Crystal  Space group  Theory  Result  observed
orthorhombic aluminum orthoarsenate  Cmcm  a calculation of effective masses (r²SCAN on HSE06's structure, without spin-orbit coupling)  minimum eigenvalue of the hole effective-mass tensor 1.02 mₑ; hole effective mass in the heaviest direction 18.83 mₑ; energy separation between the highest and second-highest valence bands at the VBM k-point 0.12 eV; minimum interband spacing to the next-higher band over near-edge electron states 1.84 eV; minimum splitting between the top two valence bands near the VBM 0.00 eV  -
rhombohedral Pb₂KRbO₃  R32  a calculation of effective masses (r²SCAN on HSE06's structure, without spin-orbit coupling)  minimum eigenvalue of the hole effective-mass tensor 0.41 mₑ; hole effective mass in the heaviest direction 0.90 mₑ; energy separation between the highest and second-highest valence bands at the VBM k-point 1.36 eV; minimum interband spacing to the next-higher band over near-edge electron states 0.00 eV; minimum splitting between the top two valence bands near the VBM 1.27 eV  -
rhombohedral Sn₂La₃Na₃Se₈  R3m  r2SCAN  minimum eigenvalue of the hole effective-mass tensor 0.21 mₑ; hole effective mass in the heaviest direction 0.22 mₑ; hole density-of-states effective mass 0.20 mₑ; energy separation between the highest and second-highest valence bands at the VBM k-point 1.51 eV; minimum splitting between the top two valence bands near the VBM 1.40 eV; magnitude of the exchange splitting of the valence band edge 0.00 eV  -
orthorhombic antimony selenide bromide  Pnma  a calculation of effective masses (r²SCAN on HSE06+D3's structure, without spin-orbit coupling)  minimum eigenvalue of the hole effective-mass tensor 0.46 mₑ; hole effective mass in the heaviest direction 1.11 mₑ; energy separation between the highest and second-highest valence bands at the VBM k-point 0.54 eV; minimum interband spacing to the next-higher band over near-edge electron states 0.00 eV; minimum splitting between the top two valence bands near the VBM 0.42 eV  -
rhombohedral Sn₆TiBa₇O₂₁  R-3  a calculation of effective masses (r²SCAN on HSE06's structure, without spin-orbit coupling)  minimum eigenvalue of the hole effective-mass tensor 2.08 mₑ; hole effective mass in the heaviest direction 2.09 mₑ; energy separation between the highest and second-highest valence bands at the VBM k-point 0.00 eV; minimum interband spacing to the next-higher band over near-edge electron states 1.17 eV; minimum splitting between the top two valence bands near the VBM 0.00 eV; energy of the lowest opposite-spin conduction state above the conduction band minimum 0.00 eV  -
LiTlSe  Pnma  r2SCAN  minimum eigenvalue of the hole effective-mass tensor 0.44 mₑ; hole effective mass in the heaviest direction 1.42 mₑ; hole density-of-states effective mass 1.11 mₑ; energy separation between the highest and second-highest valence bands at the VBM k-point 0.62 eV; minimum splitting between the top two valence bands near the VBM 0.26 eV; magnitude of the exchange splitting of the valence band edge 0.00 eV  -
orthorhombic AgCaSb  Pnma  a calculation of effective masses (r²SCAN on HSE06's structure, without spin-orbit coupling)  minimum eigenvalue of the hole effective-mass tensor 0.09 mₑ; hole effective mass in the heaviest direction 0.70 mₑ; energy separation between the highest and second-highest valence bands at the VBM k-point 0.30 eV; minimum interband spacing to the next-higher band over near-edge electron states 0.00 eV; minimum splitting between the top two valence bands near the VBM 0.23 eV; direction-averaged effective mass of electrons or holes, whichever is heavier (r2SCAN) 0.54 mₑ  hole mass 0.5 m_e (polycrystal, 323 K, Seebeck and Hall data)
Cd2SiO4  I4/mmm  a calculation of effective masses (r²SCAN on HSE06's structure, without spin-orbit coupling)  minimum eigenvalue of the hole effective-mass tensor 0.97 mₑ; energy separation between the highest and second-highest valence bands at the VBM k-point 0.61 eV; r2SCAN minimum direct CB1–CB2 splitting near the CBM 3.38 eV; minimum splitting between the top two valence bands near the VBM 0.50 eV  -
trigonal zirconium disulphide  P-3m1  a calculation of effective masses (r²SCAN on HSE06+D3's structure, without spin-orbit coupling)  minimum eigenvalue of the hole effective-mass tensor 0.26 mₑ; hole effective mass in the heaviest direction 2.42 mₑ; energy separation between the highest and second-highest valence bands at the VBM k-point 0.33 eV; minimum interband spacing to the next-higher band over near-edge electron states 2.37 eV; minimum splitting between the top two valence bands near the VBM 0.24 eV; energy of the lowest opposite-spin conduction state above the conduction band minimum 0.00 eV  -
monoclinic Al₄P₂S₃  Cc  r2SCAN  minimum eigenvalue of the hole effective-mass tensor 1.44 mₑ; hole effective mass in the heaviest direction 11.77 mₑ; hole density-of-states effective mass 3.32 mₑ; energy separation between the highest and second-highest valence bands at the VBM k-point 0.22 eV; minimum splitting between the top two valence bands near the VBM 0.12 eV; magnitude of the exchange splitting of the valence band edge 0.00 eV  -
CdP2  Pna21  a calculation of effective masses (r²SCAN on HSE06's structure, without spin-orbit coupling)  minimum eigenvalue of the hole effective-mass tensor 0.50 mₑ; hole effective mass in the heaviest direction 1.28 mₑ; energy separation between the highest and second-highest valence bands at the VBM k-point 0.40 eV; minimum interband spacing to the next-higher band over near-edge electron states 0.00 eV; minimum splitting between the top two valence bands near the VBM 0.07 eV; direction-averaged effective mass of electrons or holes, whichever is heavier (r2SCAN) 0.66 mₑ  -
rhombohedral Mg₂LuSbO₆  R3  a calculation of effective masses (r²SCAN on HSE06's structure, without spin-orbit coupling)  minimum eigenvalue of the hole effective-mass tensor 7.15 mₑ; hole effective mass in the heaviest direction 9.17 mₑ; energy separation between the highest and second-highest valence bands at the VBM k-point 0.18 eV; minimum interband spacing to the next-higher band over near-edge electron states 3.51 eV; minimum splitting between the top two valence bands near the VBM 0.02 eV; energy of the lowest opposite-spin conduction state above the conduction band minimum 0.00 eV  -